Calculated properties

crystal	symmetry	system	method	remark	result	measured
Cd2NF	R-3m	-	LDA	doubtful	DOS within ~0.4 eV of EF 0.129 states/eV per atom	-
Ge4H	-	sheet, with Cl for the outermost H	PBE	doubtful: the gap is so narrow that the bands may be crossed or inverted	calculated minimum vertical band gap 0.021 eV	-
Li3Ag3Sn2	Pmmm	Zn_{Ag} center (site 1 of 3), 16.7% Zn	PBEsol	-	a 4.130 Å; unit-cell edge length b 4.198 Å; unit-cell edge length c 7.992 Å; mean dopant-site bond length (CN = 12) 2.884 Å; relative variation of the volume per atom -0.493 %	-
In6Te2SeS3	Cm	-	r2SCAN+D4	-	formation enthalpy -0.61 eV/atom	-
SnO	Pmn2_1	two-dimensional structure, 2 layers	HSE06	-	calculated band gap Eg 2.91 eV	SnO (P4/nmm): optical gap = 4.2 eV (nanostructure, 1 layer, electron energy-loss onset)
GaAl4P5	I-4m2	-	PBE	-	directional harmonic mean hole mass ⟨1/mh*⟩⁻¹ 0.319 m0; G_VRH 47.91 GPa; Hill Young's modulus EH 120.2 GPa; C11 154.6 GPa; C12 30.91 GPa	-
Cs2PdC2 (11-20) surface	P-3m1	11.5 Å film	PBEsol	-	ionization potential 2.26 eV	-
Zr4CuHg	P4/mmm	neutral Zr_{Hg} center, 24-atom cell, from the pure elements	PBE	-	formation energy E_f 0.72 eV	-
ordered Al0.4In0.4Ga0.2P	Pm	neutral Al_{P} center (site 6 of 10), 40-atom cell, from the pure elements	PBE	-	formation energy E_f 3.27 eV	-
N-phase NaNbO3	-	-	PBEsol	-	a 5.496 Å; unit-cell edge length c 13.71 Å; density 4.551 g cm⁻³; mean nearest-neighbour (NN) spacing 1.999 Å; min. internuclear distance 1.894 Å	a = 5.486, c = 13.73 Å (84 K, diffraction); NaNbO3 (orthorhombic, Pbcm): density = 4.55 g/cm³
FeCoAs2 (100) surface	Pmn2_1	6.8 Å film	PBE	doubtful: it includes the strain energy of another functional's geometry	E_surf 1.95 J/m2	-
Ga2AlSb3 (110) surface	C222_1	11.6 Å film	r2SCAN+D3(BJ)-ATM	-	EA 4.03 eV	-
rhombohedral Bi2Se3	R-3m	two-dimensional structure, 1 layer	HSE06@PBE	-	calculated band gap Eg 1.46 eV	Bi2Se3 (tetradymite-type, 2 quintuple layers, R-3m): optical gap = 0.8 eV (few layers, film, 2 layers, optical absorption)
NiFe	-	(110) film, about 10 Å thick, with Mn for the outermost Fe	WC	-	DOS within ~0.2 eV of EF 0.753 states/eV per atom; largest single-site spin moment (m_max) 3.848 Bohr magnetons	-
GeSSe	P3m1	neutral Se_{S} center (site 1 of 2), 24-atom cell, from the pure elements	PET-OMat-S+D3(BJ) (machine-learned potential)	-	formation energy E_f 0.24 eV	-
ordered YSc0.5In0.5N2 (010) surface	C2/m	8.4 Å film	r2SCAN+D3(BJ)-ATM	-	EA 2.86 eV	-